compound; symmetry; case; method; remark; result; measured
Sn; Ia-3; -; DFT-r2SCAN; -; volume per atom 32.2 A^3/atom; Sn (I41/amd): volume 27.06 Å³/atom (298 K, diffraction)
lead aluminum hafnium oxide PbAl2HfO6; P4/mmm, #123; -; DFT-r2SCAN; -; "density ρ 8.815 g/cm³; mean distance to the closest neighbouring atom 1.979 Å; lattice parameter a 3.685 Å; c-axis length 7.432 Å; mean bond length between the Pb site and its 12 nearest neighbours 2.749 Å"; -
intermetallic Ta2NbAl9; Fmmm, #69; -0.8% uniaxial strain along [001]; DFT-PBE; -; "DOS within ~0.4 eV of E_F 0.179 states/eV per atom; energy relative to the unstrained structure 1.004 meV per atom; σ (uniaxial, tension positive) -2.445 GPa"; -
indium oxide In2O; Pn-3m, #224; -; revPBE; -; DOS within ~0.2 eV of E_F 0.551 states/eV per atom; -
InGaNSb; P3m1; -; PET-OMat-S (machine-learned potential); -; frequency of the lowest Γ-point optical mode (negative values denote imaginary frequencies) 51.34 cm⁻¹; -
TaVSn2S6TeSe; P3m1, #156; +2.4% biaxial strain in the (0001) plane, other dimensions held; DFT-r2SCAN; -; net magnetic moment μ 0.15 μB/atom; -
magnesium zinc oxide Mg2Zn3O5; R3m, #160; -2.25% biaxial strain in the (11-20) plane, other dimensions held; DFT-PBEsol; -; "hole effective mass m_h* harmonically averaged over directions 0.777 m_e; energy relative to the unstrained structure 12.51 meV per atom; mean in-plane stress (negative in compression) -7.487 GPa"; -
AuCu2I3; P3m1; +1.2% uniaxial strain along [11-20]; PBE+D3(BJ); doubtful: the differences between the cells may be largely numerical noise or rounding; m_e* 0.11 m_e; -
Zn5S3Te2; C2, #5; -; DFT-PBEsol; -; volume per atom 22.3 A^3/atom; -
WMoS2Se2; P3m1, #156; +4.5% biaxial strain in the (0001) plane; SevenNet-l3i5+D3(BJ) (machine-learned potential); -; "energy relative to the unstrained structure 50.81 meV per atom; mean in-plane stress (negative in compression) 9.338 GPa"; -
intermetallic TaNbW2; C2/m, #12; C2/m order with 67% unlike pairs; PET-OMAD-S (machine-learned potential); -; bulk elastic modulus 222 GPa; -
Co; Fm-3m; -; DFT (LDA); -; "DOS within ~0.2 eV of E_F 1.201 states/eV per atom; average band velocity magnitude at E_F 3.594 10⁵ m/s; near-E_F spin polarization -59.50 %; isotropic shear modulus μ (Hill approximation) 127.9 GPa; Young's modulus E in the Hill approximation 331.1 GPa; elastic stiffness constant C11 370.1 GPa"; "Young's modulus 199.7 GPa (β (fcc), 298 K), C11 225 GPa (298 K); Co (P63/mmc): shear modulus 75 GPa"
hafnium niobium carbide HfNbC2; P-6m2, #187; -; DFT-r2SCAN; -; "DOS within ~0.2 eV of E_F 0.596 states/eV per atom; average band velocity magnitude at E_F 3.204 10⁵ m/s"; -
Si2CGe; Cm, #8; -2% biaxial strain in the (001) plane; DFT-PBEsol; doubtful; energy relative to the unstrained structure 9.175 meV per atom; -
Sr2SO5; C2/m, #12; -; DFT-PBEsol; -; frequency of the lowest Γ-point optical mode (negative values denote imaginary frequencies) 29.94 cm⁻¹; -
Cs2Te; P63/mmc; -; DFT-PBE; -; computed minimum direct energy gap 1.653 eV; Cs2Te (Pnma): band gap 3.3 eV
Mg2Hg4S5Se; P3m1, #156; -; DFT-PBE; doubtful: the gap is so narrow that the bands may be inverted; hole effective mass m_h* harmonically averaged over directions 0.145 m_e; -
Cu2CoMn3O8; P2/c; -; PBE+U; -; formation enthalpy -1.56 eV/atom; -
GaHfN2F; P-6m2, #187; -; DFT-PBEsol; -; volume per atom 12.0 A^3/atom; -
K2LiSbI6; Fm-3m, #225; -; PET-OMat-S (machine-learned potential); -; formation enthalpy -1.04 eV/atom; -
intermetallic MnCoAgSn; F-43m, #216; -1.6% uniaxial strain along [111]; DFT (LDA); -; "lattice parameter a 6.135 Å; density ρ 9.799 g/cm³; mean distance to the closest neighbouring atom 2.598 Å; d_min(Mn–first shell) 2.566 Å; longest center-to-vertex distance in the Mn coordination polyhedron 2.687 Å; average transverse strain 0.555 %"; -
molybdenum oxide MoO3; -; atomically thin sheet; DFT-PBEsol; -; "lattice parameter a 3.678 Å; lattice constant b 3.855 Å; mean distance to the closest neighbouring atom 1.761 Å; thickness between the outermost atoms 6.271 Å; d_min(Mo–first shell) 1.673 Å; longest center-to-vertex distance in the Mo coordination polyhedron 2.116 Å"; -
GaB4N5; R3m, #160; +1% biaxial strain in the (10-10) plane; DFT-r2SCAN; -; volume per atom 7.0 A^3/atom; -
2H-CuGaO2; P63/mmc; -; PBEsol+D3(BJ); -; frequency of the lowest Γ-point optical mode (negative values denote imaginary frequencies) 46.44 cm⁻¹; -
molybdenum tin telluride Mo3SnTe8; Pmm2, #25; -; PET-MAD-S 1.6 (machine-learned potential); doubtful: it includes the strain energy of another functional's geometry; formation enthalpy -0.13 eV/atom; -
rock-salt TlBr; -; +2.4% uniaxial strain along [001]; MS2; -; computed minimum direct energy gap 2.131 eV; unstrained TlBr (Pm-3m): smallest direct gap 3.05 eV (optical)
In3Ga2AlSb6; C2; -; DFT-PBEsol; -; mean bond length between the Sb site and its 4 nearest neighbours 2.740 Å; -
EuSrAsI; R3m, #160; -; DFT-PBEsol; -; "lattice parameter a 4.459 Å; c-axis length 22.69 Å; density ρ 5.627 g/cm³; mean distance to the closest neighbouring atom 3.087 Å; d_min(Eu–first shell) 2.966 Å; longest center-to-vertex distance in the Eu coordination polyhedron 2.966 Å"; -
intermetallic Fe6PtPd5; P4/mmm, #123; -; EAM (force field); -; elastic stiffness constant C44 86.21 GPa; -
Zr2TiN3; C2/m; -1.6% uniaxial strain along [010]; DFT-PBE; -; "lattice parameter a 16.59 Å; lattice constant b 3.128 Å; c-axis length 5.518 Å; density ρ 6.703 g/cm³; mean distance to the closest neighbouring atom 2.211 Å; d_min(N–first shell) 2.161 Å"; -
HAlO2; Pa-3; +2.4% uniaxial strain along [001]; SCAN; -; m_e* 0.38 m_e; -
AlBP2; P1, #1; P1 order; PBE+D3; -; E − E(P3m1 ordering) -43.46 meV per atom; -